Calculated properties

ordered Sn0.5Si2.5Ge2C [Cm, #8] / DFT (LDA) / electronic DOS in a window of about ±0.4 eV centered on the Fermi energy 0.063 states/eV per atom
w-boron nitride, biaxial ε∥ = -1.2%, (0001) plane / PET-OMAD-S (machine-learned potential) / volume 5.7 A^3/atom [expt.: unstrained BN (F-43m): volume = 5.91 Å³/atom (diffraction)]
selenium [C2/m, #12] / DFT-PBE / ρ 5.653 g/cm3 / ⟨dNN⟩ 2.678 Å / unit-cell parameter a 6.946 Å / lattice constant b 3.872 Å / unit-cell parameter c 5.178 Å / cell angle beta (conventional cell) 91.88 ° [expt.: Se (phase not stated): density = 4.79 g/cm³ (one of several solid forms)]
ScSbSe3, sheet / optB86b-vdW / hole eff. mass (directional harmonic avg.) 0.416 m_0
Pd5InAs [P4/mmm, #123] / DFT-PBEsol / electronic DOS in a window of about ±0.2 eV centered on the Fermi energy 0.150 states/eV per atom
ordered Ge0.25Si0.75O2 [Immm, #71], biaxial ε∥ = +1.5%, (001) plane / DFT-PBE / volume 8.7 A^3/atom
SnGeSi4 [C2221, #20] / PET-MAD-S 1.6 (machine-learned potential) / longitudinal acoustic velocity (polycrystalline average) 6.034 km/s / transverse acoustic velocity vT in polycrystalline form 3.482 km/s / elastic Debye temperature θD 406.0 K
potassium tantalate [Amm2, #38] / DFT-PBE / frequency of the lowest Γ-point optical mode (negative values denote imaginary frequencies) 22.17 cm^-1 / average electronic part of the relative permittivity 5.373 / orientationally averaged refractive index in the long-wavelength limit 2.318 [expt.: KTaO3 (Pm-3m): electronic permittivity = 4.592; KTaO3 (cubic perovskite, Pm-3m): refractive index = 2.24 (single crystal, paraelectric phase)]
ZrTi5N6 [C2/m, #12] / SCAN / volume 9.9 A^3/atom
W2MoSi6 [C222], +1% biaxial strain in the (001) plane / PET-OMat-S (machine-learned potential) / frequency of the lowest Γ-point optical mode (negative values denote imaginary frequencies) 139.8 cm^-1
In2AlSbAs2 [P3m1], -1.6% biaxial strain in the (0001) plane / PET-OMat-S+D3(BJ) (machine-learned potential) / energy difference ΔE with respect to the unstrained lattice 4.505 meV/atom / mean in-plane stress σ∥ (positive = tensile) -1.603 GPa
TiPt3Al2 [P-3m1, #164] / DFT-r2SCAN / calculated energy band gap 0.00 eV
Pd2Ni5 [C2/m, #12], in the ferromagnetic phase / DFT-PBEsol / unit-cell parameter a 8.071 Å / lattice constant b 3.577 Å / unit-cell parameter c 5.722 Å / ρ 10.28 g/cm3 / ⟨dNN⟩ 2.518 Å / cell angle beta (conventional cell) 98.17 °
Ni3Ge2 [P-6m2, #187] / DFT-PBEsol / volume 12.7 A^3/atom
MnAu4 [I4/m, #87] / DFT (LDA) (remark: doubtful: it relaxed to a cell whose proportions differ from the given one's by over 8%) / electronic DOS in a window of about ±0.2 eV centered on the Fermi energy 0.288 states/eV per atom / DOS spin polarization near EF -3.32 % / max. atomic spin moment ms 3.792 Bohr magnetons [expt.: ordered moment = 4.15 μB (for Mn, ordered alloy)]
rock-salt HfN [Fm-3m] / DFT-PBEsol / volume 11.4 A^3/atom [expt.: volume = 11.53 Å³/atom (diffraction)]